DFT results

r²SCAN gives Co₄Al₃Fe (P4/mmm) (under biaxial strain of +3% in the (100) plane) (remark: doubtful) a density of states within about 0.2 eV of the Fermi energy of 0.408 states/eV per atom and an electron spin polarization in an energy window around EF of 4.01 %.
PBEsol predicts that In₂GaN₂As (Imm2) has a formation enthalpy of -0.10 eV/atom.
PBEsol gives Nb2TiRe (P2/m) (+1.2% biaxial strain in the (001) plane) an a-axis lattice constant of 2.841 Å, a length of lattice vector b of 4.570 Å, a lattice constant c of 5.165 Å, a D_calc of 10.63 g/cm3, an average nearest-neighbour interatomic distance of 2.674 Å and a shortest Ti–neighbor distance in the first coordination shell of 2.676 Å.
PBE+U gives Li3BiFe2O6 (C2/m) a formation enthalpy of -1.84 eV/atom.
Measurements on LaZn (Pm-3m) find a volume of 26.37 Å³/atom (diffraction). PET-OMAD-S (machine-learned potential) gives CsCl-type LaZn an atomic volume of 24.9 A^3/atom.
r²SCAN predicts that alpha-lithium antimonide has a mh* (harmonic average over directions) of 0.474 m₀.
PBE0 gives SrCu₂S₂ (I4/mmm) a theoretical direct band gap of 2.873 eV.
PBE predicts that ZrCo₂P₁₂ (C2/c) has a highest spin moment of any atom of 0.000 μB.